crystal & symmetry & experiment & method & remark & calculated bandgap energy [eV] \\
\hline
Co4Sb9As3 & R3 & - & HSE06 & - & 0.68 \\
HgS$_{4}$Tl$_{2}$ & I$\bar{4}$ & - & HSE06 & - & 1.12 \\
CsZnGaSb2 & I-4m2 & - & HSE06 & - & 0.00 \\
Ca4ZnGa3 & Pmm2 & - & r2SCAN & - & 0.00 \\
Ga$_{4}$GeO$_{4}$ & I$\bar{4}$ & - & DD-r2SCANH with spin-orbit coupling & - & 2.17 \\
As$_{7}$Ba$_{11}$InSb$_{2}$ & Iba2 & - & HSE06 & - & 1.42 \\
Bi$_{2}$Ca$_{7}$Sn$_{2}$ & R$\bar{3}$m & - & HSE06 & - & 1.14 \\
As$_{2}$GeTe$_{4}$ & R$\bar{3}$m & - & r2SCAN+rVV10 & - & 0.25 \\
SiO(SeO3) & C2/m & - & HSE06 & - & 5.70 \\
In$_{4}$S$_{3}$Se & R3m & - & r2SCAN+rVV10 & - & 1.10 \\
RbLaIn4I8 & Pnnm & - & r2SCAN+rVV10 & - & 1.97 \\
Ag$_{3}$LaO$_{6}$ & C2/m & - & r2SCAN & - & 0.73 \\
C$_{2}$MgN$_{2}$Si$_{3}$ & Pmn2$_{1}$ & - & DD-RSH-CAM & - & 4.17 \\
Al$_{16}$Mg$_{5}$O$_{3}$ & I4mm & - & r2SCAN & - & 0.00 \\
MnO$_{8}$Tb$_{2}$V & I$\bar{4}$m2 & - & HSE06 & 4f levels left out & 3.25 \\
AlBGeO$_{5}$ & Pnnm & - & r2SCAN & - & 4.13 \\
alpha-LiAlO2 & R-3m & - & GW (G0W0@r2SCAN) & - & 10.18 \\
VO(AsO$_{4}$) (vanadyl arsenate) & Cc & - & r2SCAN+U & - & 2.42 \\
CoMg$_{30}$O$_{32}$Ti & P4/mmm & - & r2SCAN+U & - & 1.62 \\
B19 IrW & Pmma & - & r2SCAN & - & 0.00 \\
ZnIn2SnP4 & P-42m & - & HSE06 & - & 1.26 \\
B2Te2O9 & Pnnn & - & HSE06 & - & 3.80 \\
AlGaMgN$_{4}$Si & Pc & - & HSE06 & - & 5.12 \\
BiGd$_{3}$O$_{14}$Ti$_{4}$ & P2$_{1}$ & - & r2SCAN+U & - & 2.93 \\
Ga$_{2}$GeN$_{4}$Zn & I$\bar{4}$2m & Ga2GeN4Zn (alloy, P63mc): band gap = 3.02 eV & HSE06 & - & 3.00 \\
KHgI$_{3}$ (potassium triiodomercurate) & Pna2$_{1}$ & - & HSE06 & - & 2.88 \\
BO$_{6}$SbTe & P31c & - & DD-RSH-CAM with spin-orbit coupling & - & 5.70 \\
Ge$_{4}$PSbTe$_{4}$ & R3m & - & HSE06 & - & 0.25 \\
Ca$_{7}$LaPt$_{2}$ & C2/m & - & r2SCAN & - & 0.00 \\
AsP & P3m1 & AsP (alloy, Cmce): band gap = 0.23 eV (FTIR absorption) & HSE06 & - & 0.29 \\
Ba$_{2}$OTe & P4/nmm & optical gap = 3.0 eV (approximate value) & r2SCAN+rVV10 & - & 2.10 \\
Li$_{6}$O$_{4}$Zn & P4$_{2}$/nmc & - & HSE06 & - & 5.50 \\